[LDA] AlB3P4 (Pmm2): calculated direct band gap = 0.899 eV
[HSE06] GeTiO4 (Pmmm, No. 47): calculated direct band gap = 3.148 eV
[LDA] Sc2InN3 (I4/mmm, No. 139), [110] axis strained uniaxially by +1.5%: calculated direct band gap = 0.472 eV
[LDA] NaBaZrBiO6 (F-43m, No. 216) (remark: doubtful): calculated direct band gap = 1.644 eV
[PBE0@PBE] InGaS2 (P63mc), +1.5% biaxial strain in the (0001) plane: calculated direct band gap = 2.214 eV
[r2SCAN] VCoSi (F-43m), +2% biaxial strain in the (001) plane: calculated direct band gap = 1.187 eV
[HSEsol] ScInGa2Al2N6 (Cm): calculated direct band gap = 3.307 eV
[HSE06@PBE] In2Ga2SSe3 (P3m1), -1% biaxial strain in the (0001) plane: calculated direct band gap = 1.334 eV
[PBE] RbSr2AsI2 (P-6m2, No. 187): calculated direct band gap = 0.905 eV
[vdW-DF-C09] ordered GaP0.6As0.4 (R3m, No. 160): calculated direct band gap = 0.872 eV [measured: GaP0.6As0.4 (alloy, F-43m): smallest direct gap = 2.16 eV (polycrystal, 1e+17 carriers per cm³, 300 K, electroreflectance)]
[HSE06] MgZn2O3 (P3m1): calculated direct band gap = 2.966 eV [measured: MgZn2O3 (alloy, P63mc): band gap = 3.99 eV (film, optical transmission)]
[PBE] KS (P-62m, No. 189): calculated direct band gap = 1.801 eV
[PBE+D3(BJ)] AlGaO3 (R3c, No. 161), -1% biaxial strain parallel to (11-20): calculated direct band gap = 4.184 eV [measured: AlGaO3 (alloy, R-3c): band gap = 6.45 eV (film, XPS energy-loss onset)]
[HSE06@PBE] Pb2HgI6 (P3m1): calculated direct band gap = 2.210 eV
[GW (G₀W₀@PBEsol)] RbSbF6 (R-3), -2.4% biaxial strain in the (10-10) plane: calculated direct band gap = 9.502 eV
[GW (G₀W₀@LDA)] 2H-GaP: calculated direct band gap = 2.094 eV [measured: GaP (wurtzite, P63mc): band gap = 2.13 eV (nanostructure, 4 K)]
[LDA] RbBiO2 (R-3m, No. 166): calculated direct band gap = 1.554 eV
[GW (G₀W₀@LDA)] SnSiO4 (F-43m): calculated direct band gap = 6.240 eV
[GW (G₀W₀@LDA)] ScTaO4 (P-4m2): calculated direct band gap = 4.382 eV
[HSE06@PBE] 10H-ZnS (P6_3mc, No. 186): calculated direct band gap = 3.433 eV [measured: ZnS (β, F-43m): band gap = 3.6 eV (0 K)]
[GW (G₀W₀@PBEsol)] A-type Y2O3, +1% biaxial strain parallel to (11-20): calculated direct band gap = 6.049 eV [measured: unstrained Y2O3 (cubic, Ia-3): band gap = 5.6 eV]
[RPBE] ordered Mg0.5Zn0.5O (P3m1, No. 156), biaxially strained by +2.4% in the (0001) plane, cell otherwise fixed: calculated direct band gap = 1.794 eV [measured: Mg0.5Zn0.5O (alloy, P63mc): band gap = 4.5 eV (film)]
[GFN1-xTB (tight binding)] 2H-Si0.5Ge0.5, +2% biaxial strain parallel to (0001): calculated direct band gap = 0.602 eV
[LDA] spinel CdIn2O4 (Fd-3m), +2.4% biaxial strain in the (001) plane: calculated direct band gap = 0.715 eV
[r2SCAN] ZrSn2N4 (Pm, No. 6): calculated direct band gap = 1.156 eV
[LDA] Sn2Ge2SSe3 (Pm, No. 6): calculated direct band gap = 0.845 eV
[r2SCAN] NaBeAs (P63/mmc): calculated direct band gap = 1.969 eV
[HSE06@PBE] MgCd2S3 (P6_3mc, No. 186), +2% biaxial strain parallel to (10-10): calculated direct band gap = 2.391 eV
[PBEsol] LaLuAl2O6 (P-3m1, No. 164), at 9 GPa: calculated direct band gap = 3.827 eV
[r2SCAN] HGaO2 (Pnnm, No. 58): calculated direct band gap = 4.249 eV [measured: HGaO2 (Pnma): band gap = 5.27 eV (film)]
[AM05] willemite-II Si3N4: calculated direct band gap = 4.162 eV [measured: Si3N4 (γ, spinel, Fd-3m): band gap = 5.05 eV]
[WC] Hf2TiSiO8 (I-4m2, No. 119): calculated direct band gap = 3.934 eV